Stillinger-Weber (force field) predicts that ZnTe (zinc telluride) [No. 180] (remark: doubtful: it relaxed to a cell whose proportions differ from the given one's by over 8%) has a lowest optical phonon at the zone centre (negative if imaginary) of 58.44 cm⁻¹.
PBE predicts that MnGa4 [No. 229] (+3.6% equibiaxial strain in (001)) has a density of states within about 0.4 eV of the Fermi level of 0.360 states/eV per atom, a largest spin moment on one atom of 1.440 μB, an energy relative to the unstrained cell of 22.94 meV/atom and a mean in-plane stress, positive in tension of 5.558 GPa. In the lab, unstrained MnGa4 (cubic PtHg4 type, Im-3m) shows an ordered moment of 0.8 μB (for Mn, 1.5 K, neutron powder diffraction).
PBE gives a two-dimensional structure of AuGaBr4 (fixed AgGaBr4 cell) an ionization energy of 5.5 eV.
MACE-MPA-0 (machine-learned potential) predicts that CoPt2Si6 [No. 71] has an energy of formation of -0.4 eV/atom.